shandite-type Ni3Sn2S2 [R-3m, No. 166]
functional: DFT (PBE)
atomic volume: 17.2 Å^3/atom
experimental value: volume = 16.19 Å³/atom (diffraction)